With r2SCAN, we obtain for monoclinic NbO<sub>2</sub> in C2/m a bulk modulus B<sub>0</sub> of 181 GPa. When NbO2 (distorted rutile (alpha), I41/a) is measured, the bulk modulus is 236 GPa (single crystal, ultrasonic measurements). Calculations on the (001) surface plane of tetragonal CdCr<sub>2</sub>Te<sub>3</sub> in I-4m2 with r²SCAN+rVV10 yield a specific surface energy of 0.40 J/m^2. With phonons alone in r²SCAN, at 300 K, we obtain for ζ-Nb<sub>4</sub>C<sub>3</sub> (spin-orbit: if heavy) a phonon-limited electrical resistivity at 300 K (r2SCAN, including any spin-orbit correction) of 30.30 uOhm cm and an electron mean free path λ at 300 K (r2SCAN, with any SOC correction) of 7.1 nm. With r2SCAN, we obtain for orthorhombic LuTe<sub>3</sub> in Cmcm a modulus of elasticity in shear of 20 GPa and an elastic modulus of 50 GPa.